Relaxed structures from a DFT study of N on Te's site in ZnTe (F-43m)

They can include metastable forms, forms that only their symmetry keeps from distorting, and reference structures, such as a clean host or a free molecule. Many lattices were held, and may come from another functional.

A supercell with the defect (1 N, 31 Te and 32 Zn atoms, charge -1), relaxed in r2SCAN:
64
Lattice="0 12.228 0 -12.228 0 0 0 0 12.228" pbc="T T T"
Zn -6.151 0.003 0.004
Zn -3.023 3.054 0.003
Zn -12.226 6.077 0.005
Zn -6.16 6.066 0.023
Zn -9.175 9.204 0.003
Zn -3.011 9.216 0.023
Zn -11.854 0.374 0.378
Zn -9.551 2.678 0.379
N -10.699 1.529 1.526
Te -4.583 1.532 1.525
Te -7.737 4.491 1.5
Te -10.696 7.644 1.526
Te -4.583 7.645 1.526
Te -7.736 10.798 1.549
Te -1.43 10.797 1.503
Te -1.431 4.492 1.551
Zn -9.55 0.374 2.682
Zn -11.854 2.677 2.682
Zn -3.014 6.066 3.038
Zn -6.162 9.215 3.036
Zn -3.023 0.004 3.054
Zn -6.151 3.053 3.054
Zn -9.175 6.076 3.056
Zn -12.225 9.203 3.055
Te -7.735 1.504 4.486
Te -1.43 1.554 4.488
Te -10.721 4.49 4.486
Te -10.671 10.796 4.487
Te -4.582 4.575 4.572
Te -7.65 7.645 4.571
Te -1.514 7.642 4.572
Te -4.583 10.712 4.57
Zn -12.224 -0.001 6.08
Zn -6.159 0.018 6.07
Zn -3.011 3.034 6.07
Zn -9.173 3.05 6.078
Zn -12.206 6.064 6.07
Zn -6.118 6.108 6.112
Zn -9.191 9.214 6.069
Zn -3.052 9.173 6.11
Te -10.695 1.529 7.639
Te -4.583 1.531 7.64
Te -7.652 4.577 7.64
Te -1.514 4.576 7.64
Te -10.697 7.645 7.64
Te -4.581 7.645 7.64
Te -7.649 10.711 7.639
Te -1.515 10.713 7.641
Zn -9.174 -0.001 9.207
Zn -3.015 0.019 9.219
Zn -12.224 3.049 9.207
Zn -6.163 3.034 9.217
Zn -9.195 6.066 9.218
Zn -3.053 6.108 9.176
Zn -12.209 9.215 9.217
Zn -6.118 9.172 9.177
Te -4.585 4.577 10.707
Te -7.651 7.642 10.708
Te -1.514 7.646 10.708
Te -4.582 10.712 10.709
Te -1.431 1.506 10.793
Te -7.737 1.555 10.792
Te -10.673 4.491 10.793
Te -10.721 10.797 10.792

A supercell with the defect (1 N, 107 Te and 108 Zn atoms, charge -1), relaxed in r2SCAN:
216
Lattice="0 18.342 0 -18.342 0 0 0 0 18.342" pbc="T T T"
Zn -6.102 0.011 0.011
Zn -9.183 3.043 0.015
Zn -12.303 6.036 0.026
Zn -6.106 6.106 0.003
Zn -15.296 9.159 0.015
Zn -9.188 9.153 0.014
Zn -3.05 9.162 0.003
Zn -18.33 12.239 0.01
Zn -12.236 12.238 0.003
Zn -6.097 12.245 0.009
Zn -9.18 15.294 0.003
Zn -2.981 15.359 0.024
Zn -17.965 0.378 0.381
Zn -15.669 2.672 0.381
N -16.817 1.526 1.528
Te -10.725 1.528 1.528
Te -4.561 1.529 1.526
Te -13.867 4.475 1.505
Te -7.642 4.581 1.529
Te -16.813 7.618 1.528
Te -10.734 7.606 1.523
Te -4.55 7.607 1.535
Te -13.76 10.7 1.53
Te -7.643 10.702 1.528
Te -1.523 10.7 1.527
Te -16.814 13.779 1.527
Te -10.736 13.794 1.535
Te -4.55 13.792 1.52
Te -7.642 16.82 1.529
Te -1.42 16.921 1.506
Te -1.42 4.476 1.55
Te -13.868 16.923 1.55
Zn -15.671 0.38 2.677
Zn -17.964 2.671 2.676
Zn -9.184 0.014 3.045
Zn -6.101 3.044 3.043
Zn -2.98 6.038 3.031
Zn -18.329 9.16 3.043
Zn -6.098 9.155 3.044
Zn -15.298 12.241 3.045
Zn -9.19 12.247 3.047
Zn -12.305 15.362 3.032
Zn -12.278 3.062 3.062
Zn -15.28 6.065 3.061
Zn -9.179 6.106 3.057
Zn -12.234 9.162 3.056
Zn -3.049 12.238 3.053
Zn -6.105 15.293 3.054
Zn -0.004 15.331 3.062
Zn -3.01 18.339 3.061
Te -13.867 1.505 4.476
Te -1.419 1.551 4.476
Te -16.836 4.475 4.475
Te -16.792 16.923 4.476
Te -7.641 1.53 4.579
Te -10.712 4.578 4.578
Te -4.566 4.572 4.57
Te -13.763 7.629 4.577
Te -7.64 7.638 4.579
Te -1.514 7.625 4.569
Te -16.812 10.699 4.58
Te -10.705 10.703 4.58
Te -4.579 10.698 4.577
Te -13.77 13.777 4.572
Te -7.644 13.764 4.579
Te -1.52 13.769 4.578
Te -10.719 16.828 4.572
Te -4.572 16.821 4.577
Zn -12.304 0.025 6.039
Zn -2.981 3.033 6.037
Zn -18.318 6.038 6.035
Zn -15.31 15.363 6.038
Zn -6.104 0.002 6.104
Zn -15.28 3.061 6.067
Zn -9.179 3.056 6.106
Zn -12.231 6.11 6.111
Zn -6.1 6.101 6.098
Zn -15.285 9.161 6.106
Zn -9.171 9.171 6.109
Zn -3.043 9.159 6.098
Zn -18.338 12.237 6.106
Zn -12.243 12.242 6.101
Zn -6.112 12.23 6.107
Zn -9.184 15.3 6.101
Zn -3.053 15.289 6.11
Zn -0.005 18.336 6.067
Te -16.814 1.528 7.619
Te -10.735 1.523 7.606
Te -4.549 1.536 7.605
Te -13.762 4.577 7.63
Te -7.64 4.581 7.635
Te -1.514 4.572 7.622
Te -16.819 7.605 7.605
Te -10.7 7.642 7.641
Te -4.579 7.638 7.635
Te -13.762 10.701 7.637
Te -7.641 10.701 7.64
Te -1.521 10.698 7.635
Te -16.805 13.793 7.606
Te -10.705 13.763 7.637
Te -4.583 13.758 7.641
Te -13.77 16.828 7.624
Te -7.644 16.821 7.636
Te -1.52 16.82 7.63
Zn -15.297 0.014 9.16
Zn -9.19 0.012 9.153
Zn -3.048 0.003 9.161
Zn -18.329 3.046 9.158
Zn -6.097 3.046 9.151
Zn -12.234 3.055 9.163
Zn -15.285 6.105 9.162
Zn -9.171 6.108 9.171
Zn -3.043 6.1 9.156
Zn -18.33 9.152 9.151
Zn -12.233 9.17 9.171
Zn -6.109 9.167 9.167
Zn -15.297 12.244 9.155
Zn -9.174 12.232 9.167
Zn -3.05 12.228 9.17
Zn -18.338 15.293 9.162
Zn -12.243 15.299 9.159
Zn -6.113 15.292 9.17
Te -13.76 1.529 10.7
Te -7.642 1.529 10.698
Te -1.523 1.53 10.699
Te -16.812 4.581 10.7
Te -10.704 4.58 10.703
Te -4.579 4.579 10.696
Te -13.761 7.636 10.702
Te -7.641 7.641 10.699
Te -1.521 7.636 10.697
Te -16.813 10.697 10.699
Te -10.7 10.7 10.7
Te -4.582 10.7 10.699
Te -13.762 13.761 10.697
Te -7.641 13.76 10.699
Te -1.521 13.762 10.701
Te -16.812 16.818 10.699
Te -10.705 16.82 10.697
Te -4.578 16.821 10.7
Zn -18.331 0.011 12.239
Zn -12.235 0.002 12.238
Zn -6.097 0.011 12.244
Zn -15.296 3.044 12.242
Zn -9.187 3.045 12.247
Zn -3.051 3.054 12.237
Zn -18.34 6.105 12.238
Zn -12.241 6.099 12.243
Zn -6.112 6.107 12.229
Zn -15.295 9.152 12.247
Zn -9.174 9.167 12.233
Zn -3.05 9.17 12.228
Zn -18.331 12.243 12.244
Zn -12.233 12.228 12.23
Zn -6.11 12.232 12.231
Zn -15.287 15.291 12.237
Zn -9.171 15.292 12.229
Zn -3.043 15.298 12.239
Te -16.813 1.527 13.779
Te -10.734 1.535 13.793
Te -4.551 1.522 13.791
Te -13.77 4.572 13.777
Te -7.644 4.58 13.763
Te -1.522 4.578 13.769
Te -16.806 7.606 13.794
Te -10.704 7.637 13.763
Te -4.584 7.642 13.757
Te -13.761 10.697 13.763
Te -7.642 10.7 13.759
Te -1.521 10.701 13.763
Te -16.821 13.791 13.791
Te -10.699 13.758 13.757
Te -4.579 13.762 13.761
Te -13.762 16.819 13.768
Te -7.64 16.82 13.762
Te -1.515 16.827 13.774
Zn -9.18 0.002 15.294
Zn -6.106 3.054 15.293
Zn -0.004 3.06 15.33
Zn -9.183 6.1 15.301
Zn -3.054 6.11 15.289
Zn -18.339 9.16 15.295
Zn -12.241 9.157 15.301
Zn -6.113 9.17 15.291
Zn -15.287 12.236 15.292
Zn -9.171 12.228 15.292
Zn -3.044 12.24 15.297
Zn -12.231 15.288 15.289
Zn -6.101 15.298 15.298
Zn -15.279 18.335 15.33
Zn -2.982 0.025 15.359
Zn -12.303 3.031 15.363
Zn -15.309 6.037 15.365
Zn -18.317 15.361 15.36
Te -7.643 1.529 16.819
Te -10.717 4.571 16.828
Te -4.575 4.58 16.82
Te -13.769 7.623 16.829
Te -7.644 7.638 16.82
Te -1.522 7.63 16.821
Te -16.812 10.699 16.818
Te -10.704 10.698 16.821
Te -4.579 10.702 16.819
Te -13.763 13.768 16.82
Te -7.64 13.764 16.819
Te -1.515 13.775 16.825
Te -10.712 16.821 16.821
Te -4.566 16.827 16.826
Te -13.867 1.55 16.922
Te -1.421 1.507 16.921
Te -16.793 4.475 16.923
Te -16.835 16.922 16.921
Zn -3.011 3.064 18.335
Zn -0.006 6.066 18.337
Zn -15.28 15.331 18.337
Zn -12.278 18.336 18.336

A supercell with the defect (1 N, 31 Te and 32 Zn atoms, charge -1), relaxed in HSE06 with r2SCAN's correction to the forces for the k-mesh:
64
Lattice="0 12.2754 0 -12.2754 0 0 0 0 12.2754" pbc="T T T"
Zn -6.176 0.003 0.004
Zn -3.034 3.064 0.004
Zn -12.272 6.098 0.005
Zn -6.184 6.09 0.022
Zn -9.21 9.241 0.004
Zn -3.024 9.25 0.023
Zn -11.901 0.374 0.375
Zn -9.59 2.686 0.38
N -10.743 1.532 1.528
Te -4.6 1.535 1.532
Te -7.767 4.506 1.505
Te -10.738 7.673 1.533
Te -4.601 7.673 1.532
Te -1.436 10.838 1.508
Te -1.435 4.507 1.558
Te -7.767 10.84 1.558
Zn -9.589 0.376 2.687
Zn -11.899 2.685 2.688
Zn -3.024 6.091 3.049
Zn -6.184 9.251 3.049
Zn -3.033 0.002 3.067
Zn -6.174 3.064 3.065
Zn -9.21 6.097 3.067
Zn -12.272 9.241 3.067
Te -7.768 1.51 4.502
Te -1.435 1.561 4.505
Te -10.765 4.506 4.503
Te -10.713 10.839 4.505
Te -4.599 4.593 4.59
Te -7.681 7.675 4.589
Te -1.52 7.672 4.59
Te -4.602 10.754 4.59
Zn -12.272 0.002 6.104
Zn -6.185 0.021 6.092
Zn -3.023 3.046 6.093
Zn -9.21 3.064 6.102
Zn -12.254 6.089 6.092
Zn -6.142 6.132 6.133
Zn -3.064 9.209 6.134
Zn -9.228 9.251 6.093
Te -10.738 1.536 7.671
Te -4.601 1.537 7.669
Te -7.681 4.594 7.671
Te -1.52 4.593 7.669
Te -10.738 7.673 7.669
Te -4.6 7.674 7.67
Te -7.681 10.754 7.669
Te -1.521 10.754 7.672
Zn -9.21 0.002 9.246
Zn -12.272 3.064 9.244
Zn -3.063 6.132 9.213
Zn -6.142 9.211 9.212
Zn -3.025 0.02 9.252
Zn -6.184 3.047 9.253
Zn -9.227 6.091 9.253
Zn -12.255 9.25 9.253
Te -4.602 4.594 10.75
Te -7.68 7.673 10.75
Te -1.436 1.51 10.835
Te -7.767 1.563 10.836
Te -10.711 4.508 10.836
Te -1.52 7.675 10.751
Te -10.764 10.838 10.835
Te -4.6 10.755 10.751

A supercell with the defect (1 N, 31 Te and 32 Zn atoms, charge -1), relaxed in PBEsol with r2SCAN's correction to the forces for the k-mesh:
64
Lattice="0 12.1413 0 -12.1413 0 0 0 0 12.1413" pbc="T T T"
Zn -6.108 0.001 0.004
Zn -3.001 3.03 0.004
Zn -12.139 6.032 0.005
Zn -6.118 6.022 0.024
Zn -9.11 9.139 0.005
Zn -2.991 9.15 0.022
Zn -11.77 0.371 0.372
Zn -9.48 2.662 0.373
N -10.622 1.519 1.514
Te -4.55 1.518 1.515
Te -7.686 4.454 1.486
Te -1.417 4.455 1.545
Te -10.621 7.589 1.516
Te -4.55 7.59 1.515
Te -7.685 10.724 1.545
Te -1.415 10.725 1.483
Zn -9.479 0.37 2.662
Zn -11.771 2.66 2.663
Zn -2.998 0.001 3.033
Zn -6.107 3.029 3.033
Zn -9.11 6.031 3.034
Zn -2.991 6.023 3.016
Zn -12.138 9.141 3.033
Zn -6.117 9.149 3.016
Te -7.686 1.489 4.451
Te -1.415 1.552 4.451
Te -10.652 4.454 4.451
Te -4.55 4.543 4.539
Te -7.597 7.59 4.539
Te -1.502 7.59 4.538
Te -4.55 10.637 4.538
Te -10.588 10.726 4.451
Zn -12.138 0.002 6.035
Zn -6.118 0.019 6.026
Zn -9.11 3.03 6.036
Zn -2.991 3.013 6.027
Zn -12.121 6.022 6.026
Zn -9.127 9.149 6.027
Zn -6.075 6.065 6.068
Zn -3.031 9.108 6.067
Te -10.621 1.519 7.586
Te -4.551 1.519 7.585
Te -7.597 4.543 7.585
Te -1.503 4.543 7.586
Te -10.621 7.59 7.585
Te -4.55 7.59 7.586
Te -7.597 10.637 7.586
Te -1.502 10.638 7.585
Zn -9.111 0 9.144
Zn -12.14 3.03 9.143
Zn -3.032 6.064 9.112
Zn -6.076 9.109 9.112
Zn -2.99 0.019 9.152
Zn -6.118 3.011 9.152
Zn -9.129 6.023 9.152
Zn -12.122 9.15 9.152
Te -4.552 4.543 10.633
Te -7.597 7.589 10.633
Te -1.503 7.59 10.633
Te -4.55 10.637 10.632
Te -7.685 1.548 10.721
Te -1.416 1.489 10.72
Te -10.592 4.455 10.72
Te -10.652 10.723 10.721
